Simulation summary

[vdW-DF] NiCuSi [No. 216], neutral V_Si center, 24-atom cell, from the pure elements (remark: doubtful: it includes the strain energy of another functional's geometry): defect formation energy = 2.18 eV
[r2SCAN meta-GGA] CrGe2S3 [No. 71]: density = 4.405 g/cm³, mean distance to the nearest neighbour = 2.585 Å, lattice constant a = 3.727 Å, lattice constant b = 5.298 Å, lattice constant c = 11.20 Å, mean distance from S to its 6 nearest neighbours = 2.643 Å
[DFT (PBEsol)] NbWSi4 [P21/m]: density of states within about 0.4 eV of the Fermi level = 0.257 states/eV per atom
[HSE06@PBE] β-gallia, (100) slab, 6.1 Å film: ionization energy = 8.41 eV
[DFT (PBE)] ordered Hf0.4Zr0.6O2 [No. 139], N_O center (site 3 of 3), 5% N: lattice constant a = 3.602 Å, lattice constant c = 25.81 Å, mean distance from the doped site to its 4 nearest neighbours = 2.232 Å, change in volume per atom = 0.986 %
[DFT-LDA] hcp Sc [P63/mmc], (0001) surface, 15.3 Å film: surface energy = 1.46 J/m2
[PBE+D3(BJ)] Bi3SbSe3Te3 [No. 8], 2D slab, 2 layers (remark: doubtful): ionization energy = 5.08 eV
[DFT (PBE)] ordered In1.5Al0.5O3 [No. 146], neutral V_In center (site 2 of 3), 40-atom cell: mean outward shift of the defect site's first shell of neighbours = 0.150 Å, largest shift of a host atom = 0.342 Å
[r2SCAN meta-GGA] ordered PdSi0.5Ge0.5 [No. 26]: lattice constant a = 3.496 Å, lattice constant b = 6.214 Å, lattice constant c = 5.698 Å, density = 8.411 g/cm³, mean distance to the nearest neighbour = 2.463 Å, shortest distance between two atoms = 2.428 Å
[DFT (PBE)] R-niobia [No. 12], (100) slab, 6.5 Å film: electron affinity = 3.75 eV; vs experiment: Nb2O5 (phase not stated): electron affinity 4.25 eV
[DFT (PBE)] BaCuB2O5 [No. 5], neutral V_O center (site 1 of 3), 27-atom cell: net spin moment of the cell = 2.999 μB, largest spin moment on one atom = 0.574 μB
[DFT (PBE)] gold, (111) slab, about 12 Å thick: work function = 5.14 eV
[MACE-MPA-0 (machine-learned potential)] B6N3AsP2 [P31m]: volume = 9.3 Å³/atom
[DFT (PBEsol)] InAlCTe [R3m], (11-20) surface, 7.1 Å film: mean distance to the nearest neighbour = 2.202 Å, distance between the film's outermost nuclei = 6.837 Å, shortest distance between two atoms = 1.907 Å
[DFT (PBE)] Ti2CO [No. 166], neutral V_Ti center, 28-atom cell: density of states within about 0.4 eV of the Fermi level = 0.335 states/eV per atom
[DFT (PBEsol)] Sc2GaN3 [No. 71], (010) slab, 6.8 Å film (remark: doubtful: it includes the strain energy of another functional's geometry): surface energy = 1.25 J/m2
[HSE06 hybrid DFT] Y4As3F3 [No. 10]: calculated widest gap near the Fermi level = 0.693 eV, calculated gap between filled and empty levels = 0.693 eV
[DFT (PBEsol)] ordered Ge0.5Si0.5O2 [No. 4], (001) slab, 7.0 Å film: calculated smallest direct gap = 2.774 eV
[DFT (PBEsol)] Sr2RuNbO6 [No. 87], (100) slab, 5.6 Å film: largest spin moment on one atom = 0.468 μB
[HSE06@PBE] HfSn3O8 [No. 10], neutral Hf_Sn center (site 2 of 2), 24-atom cell: calculated widest gap near the Fermi level = 3.601 eV, calculated gap between filled and empty levels = 3.601 eV
[optB88-vdW] CaPd2Ge2 [I4/mmm], (100) surface, 4.4 Å film (remark: doubtful: it includes the strain energy of another functional's geometry): surface energy = 1.01 J/m2
[MACE-MPA-0 (machine-learned potential)] lead zirconium oxide [No. 38]: volume = 15.3 Å³/atom; vs experiment: volume 14.36 Å³/atom (diffraction)
[DFT-LDA] WAl5 [No. 182], (10-10) slab, 4.2 Å film: surface energy = 2.17 J/m2
[MACE-MPA-0 (machine-learned potential)] Ge2BiSbSe5 [No. 8]: highest zone-centre vibration of the computed cell = 187.9 cm⁻¹